Simulation summary

We ran HSE06@PBE on cubic CsSnBr3 (+2% uniaxial strain along [110]) and found that its calculated energy gap is 1.22 eV.
When FeYAsS (P4/nmm) (spins alternating (110) planes) is calculated with SCAN (remark: doubtful: it includes the strain energy of another functional's geometry), the energy difference E − E(FM start) is -165.9 meV per Fe atom.
When WMo3Se2Te6 (P3m1) (+2.4% biaxial strain in the (0001) plane) is calculated with rVV10, the energy relative to the unstrained structure is 13.14 meV atom⁻¹ and the mean in-plane stress σ∥ (positive = tensile) is 3.313 GPa.
We ran GGA-PBE on TiTaRuNi (F-43m) (at 2 GPa) and found that its cell volume per atom is 14.7 A^3/atom.
When CaFe3Mn4O12 (R-3) is calculated with r²SCAN, the maximum local spin moment is 4.010 μB.
We ran GGA-PBE on Ni3CuSn2 (P-6m2) and found that its crystal density is 9.127 g/cc, its average distance from each atom to its closest neighbor is 2.555 Å, its lattice parameter along the a axis is 4.323 Å, its lattice parameter c is 5.362 Å and its average nearest-neighbor distance at the 11-coordinate Sn site is 2.714 Å.
We ran DFT-LDA on SnVS2Se2 (P-6m2) (remark: doubtful: it includes the strain energy of another functional's geometry) and found that its formation enthalpy is -0.48 eV per atom.
We ran PBE+D3(BJ) on WMoN2Br2 (P-6m2) (at 20 GPa) and found that its cell volume per atom is 12.7 A^3/atom.
In experiments on TiSe2 (CdI2 type, P-3m1) at ambient pressure, a = 3.535 Å. In experiments on TiSe2 (hexagonal, P-3m1) at ambient pressure, the density is 5.26 g/cm³. We ran PBE+D3(BJ) on 1T-TiSe2 (P-3m1) (at 2 GPa) and found that its lattice parameter along the a axis is 3.446 Å, its lattice parameter c is 5.737 Å, its crystal density is 5.793 g/cc and its average distance from each atom to its closest neighbor is 2.528 Å.
We ran PET-OMat-S (machine-learned potential) on Ba2InNbO6 (P4/mmm) and found that its lowest Γ-point phonon frequency excluding acoustic modes (imaginary reported as negative) is -219.8 1/cm.
We ran PBE+D3(BJ) on HfSiSe (P4/nmm) and found that its formation enthalpy is -1.10 eV per atom.
Experimentally, VN (Fm-3m) has a volume of 8.77 Å³/atom (diffraction). We ran GGA-PBEsol on WC-type VN and found that its cell volume per atom is 8.4 A^3/atom.
When Zn2Si2Se3Te3 (Cm) is calculated with RPBE+D3, the average DOS within approximately ±0.2 eV of the Fermi level is 0.289 states/eV per atom.
When AlBN2 (P3m1) is calculated with PET-OMat-S (machine-learned potential), the cell volume per atom is 8.3 A^3/atom.
When Nb2ZrMoO8 (Pmm2) is calculated with GGA-PBEsol (remark: doubtful), the magnetic moment is 0.00 μB/atom.
We ran LAK on WVO4 (P21/c) and found that its magnetic moment is 0.50 μB/atom.
When unstrained La (Fm-3m) is measured, the volume is 37.13 Å³/atom (diffraction). When hcp La (+2% biaxial strain in the (0001) plane) is calculated with GGA-PBE, the cell volume per atom is 38.9 A^3/atom.
When CdSnSbBi (R3m) (+1.5% biaxial strain in the (0001) plane, other dimensions held) is calculated with PBE+SOC, the calculated energy gap is 0.00 eV.
We ran GGA-PBEsol on SbAs (C2) and found that its configurational energy (R3m ordering taken as zero) is 57.96 meV atom⁻¹.
When NiW (Pmm2) (-1.5% biaxial strain in the (001) plane) is calculated with GGA-PBEsol, the longest Ni bond length in the first coordination shell is 3.073 Å and the lattice strain perpendicular to the (001) planes is 1.684 %.
When unstrained BN (F-43m) is measured, the volume is 5.91 Å³/atom (diffraction). We ran rev-vdW-DF2 on BN (P-6m2) (+1% biaxial strain in the (0001) plane) and found that its cell volume per atom is 9.1 A^3/atom.
When HgZn3S2Se2 (Amm2) (+2% biaxial strain in the (010) plane, other dimensions held) is calculated with Stillinger-Weber (force field), the energy relative to the unstrained structure is 9.513 meV atom⁻¹ and the mean in-plane stress σ∥ (positive = tensile) is 3.279 GPa.
We ran GGA-PBEsol on Co2PAs (Pmc21) and found that its longest As bond length in the first coordination shell is 2.386 Å.
We ran MACE-MPA-0 (machine-learned potential) on PtRu3GeSi3 (Pm) (remark: without LO-TO splitting) and found that its highest optical phonon frequency at Γ is 372 1/cm.
Measurements on unstrained TiSi2 (Fddd) find a volume of 14.14 Å³/atom (diffraction). When C54 TiSi2 (+0.75% uniaxial strain along [100]) is calculated with MACE-MPA-0 (machine-learned potential), the cell volume per atom is 14.1 A^3/atom.
When Cd2MnZnTe4 (Cm) is calculated with PBEsol+U, the maximum local spin moment is 4.472 μB.
We ran GGA-PBEsol on a sheet of GeP (+2.25% biaxial strain in its plane) and found that its lowest Γ-point phonon frequency excluding acoustic modes (imaginary reported as negative) is 61.91 1/cm.
Measurements on unstrained MgO (Fm-3m) find a static permittivity of 10 (298 K). When h-BN-type MgO (-0.8% biaxial strain in the (11-20) plane) is calculated with GGA-PBE, the static dielectric constant is 7.1.
When ZrTiC2 (P4/mmm) is calculated with GGA-PBE, the average DOS within approximately ±0.2 eV of the Fermi level is 0.155 states/eV per atom and the Fermi-surface average of vF is 5.023 10⁵ m/s.
We ran r²SCAN on Pt8GeSi7 (Pm) and found that its average DOS within approximately ±0.4 eV of the Fermi level is 0.238 states/eV per atom.
In experiments on PbTiO3 (P4mm), the electronic permittivity is 6.25 and the refractive index is 2.668 (ceramic, at 633 nm, 300 K, ellipsometry). We ran GGA-PBE on tetragonal perovskite PbTiO3 and found that its lowest Γ-point phonon frequency excluding acoustic modes (imaginary reported as negative) is 94.90 1/cm, its average electronic part of the relative permittivity is 6.148 and its polarization-averaged long-wavelength refractive index is 2.480.
We ran rev-vdW-DF2 on H2TeO4 (P212121) (-1.5% biaxial strain in the (001) plane) and found that its me* is 0.57 m_0.